Calculated properties

α-NiMoO4 (C2/m); BEEF-vdW; highest spin magnetic moment among all atomic sites 1.559 Bohr magnetons [experiment: ordered moment = 1.62 μB (for Ni, 1.5 K, neutron powder diffraction)]
Nb3Ga2C (P4132), (001) surface, 3.5 Å film; HISS+SOC (remark: doubtful); WF 4.0 eV
Ni2CuAl2 (P3m1); EAM (force field); V/N 15 A^3/atom
Cd7ZnSe5Te3 (Pm), As substituting for Se (site 2 of 5), 1 in 10; r2SCAN; cell length a 7.566 Å; b-axis lattice constant 4.401 Å; lattice parameter c 14.52 Å; average distance from the dopant site to its 4 nearest neighbors 2.603 Å; relative change in volume per atom -0.301 %
Ca6PtO8 (Fm-3m), neutral O interstitial, 30-atom cell; vdW-DF2; theoretical widest band gap in the vicinity of the Fermi level 1.750 eV; theoretical energy separation between the highest filled and lowest empty states 1.750 eV
tetragonal calcium platinum copper arsenide Ca2Pt3CuAs4 (P-4m2, #115), neutral arsenic vacancy (site 3 of 3), 30-atom cell; HSE06; D(E) averaged from about 0.4 eV below to about 0.4 eV above E_F 0.337 states/eV per atom
orthorhombic Mg-Sc-In compound MgSc3In(0 1 0) slab (Cmcm, #63), 10.3 Å film; r2SCAN; E_surf 1.5 J m⁻²
SrZn3 (C2/m), (100) surface, 6.1 Å film; r2SCAN; average nearest-neighbor distance ⟨d_NN⟩ 2.708 Å; slab thickness d between the centres of the outermost atoms 4.557 Å; minimum distance between any two atoms 2.528 Å
Sc-Pt-Cu-Zn compound Sc4Pt2CuZn, thin (11-20)-oriented layer, about 9 Å thick ({110} on the underlying cubic axes), with Ni for the outermost Cu; HSE12s; WF 3.6 eV
hexagonal yttrium zirconium boride YZrB4 (P6/mmm, #191), neutral zirconium-on-yttrium antisite, 24-atom cell, from the pure elements; r2SCAN; E_f -1.1 eV
barium palladium arsenide BaPdAs, thin (11-20)-oriented layer, about 9 Å thick, with Co for the outermost Pd; vdW-DF2; WF 3.5 eV
cubic Zn-In-Sn compound ZnInSn (F-43m, #216), aluminum at the zinc position, 1 in 8; PBEsol; energy of substitution 0.2 eV
tetragonal Y-Lu-Ru-Ni compound Y5LuRu4Ni2 (I4/mmm, #139); PBEsol; V/N 19 A^3/atom
tetragonal BZrN2Cl(1 0 0) slab (I-4m2, #119), 7.8 Å film; PBEsol; E_surf 0.7 J m⁻²
HfV2WN2 (P4mm), (110) surface, 6.5 Å film; r2SCAN; WF 3.8 eV
InGa2P3 (P2), neutral Ga-on-P antisite (next to 2 Ga and 2 In), 24-atom cell; r2SCAN; mean outward relaxation of the nearest neighbours around the defect 0.061 Å; maximum change in position of a host atom 0.154 Å